DFT results

## KNaAu2Se2 [P21/m]
HSE06 results
calculated smallest direct band-gap energy Eg,dir: 2.88 eV

## rutile ZnF2
r²SCAN results
calculated smallest direct band-gap energy Eg,dir: 4.28 eV
measured: band gap = 7.0 eV

## HeNaCl [F-43m, no. 216]
PBE0 results
calculated smallest direct band-gap energy Eg,dir: 7.60 eV
D_calc: 1.81 g/cm³
energy relative to competing phases: 202 meV/atom

## Rb2CeBr4F2 [C2/m, no. 12]
HSE06 results
calculated smallest direct band-gap energy Eg,dir: 2.63 eV

## CsCdP [P2_13, no. 198]
HSE06 results
calculated smallest direct band-gap energy Eg,dir: 1.58 eV

## NaSi2BO6 [C2, no. 5]
r²SCAN results
calculated smallest direct band-gap energy Eg,dir: 5.69 eV

## Cd2(OH)4·3H2O [C2, no. 5]
HSE06 results
calculated smallest direct band-gap energy Eg,dir: 4.35 eV

## monoclinic Rb2MoO4
r2SCAN+rVV10 results
calculated smallest direct band-gap energy Eg,dir: 5.02 eV

## Cd2AlPN4 [I-42m, no. 121]
r2SCANh results
calculated smallest direct band-gap energy Eg,dir: 2.35 eV
D_calc: 5.91 g/cm³
energy relative to competing phases: 154 meV/atom

## Sr2PbO4 [Pbam, no. 55]
HSE06 results
calculated smallest direct band-gap energy Eg,dir: 2.84 eV
measured: band gap = 1.75 eV (orthorhombic Pbam, powder, 300 K, UV-Vis diffuse reflectance)

## Cs4HgP2 [R-3m]
PBE results
calculated smallest direct band-gap energy Eg,dir: 1.00 eV

## NaBrF2 [I-42d, no. 122]
HSE06 results
calculated smallest direct band-gap energy Eg,dir: 4.16 eV

## AgFeF4 [Cmcm, no. 63]
r2SCAN+U results
calculated smallest direct band-gap energy Eg,dir: 1.92 eV

## CsAuS2 [P4/mbm, no. 127]
HSE06 results
calculated smallest direct band-gap energy Eg,dir: 2.48 eV

## MnS2 [Pnnm, no. 58]
HSE06 results
calculated smallest direct band-gap energy Eg,dir: 1.14 eV

## KAsF6 [R-3, no. 148]
r²SCAN results
calculated smallest direct band-gap energy Eg,dir: 6.54 eV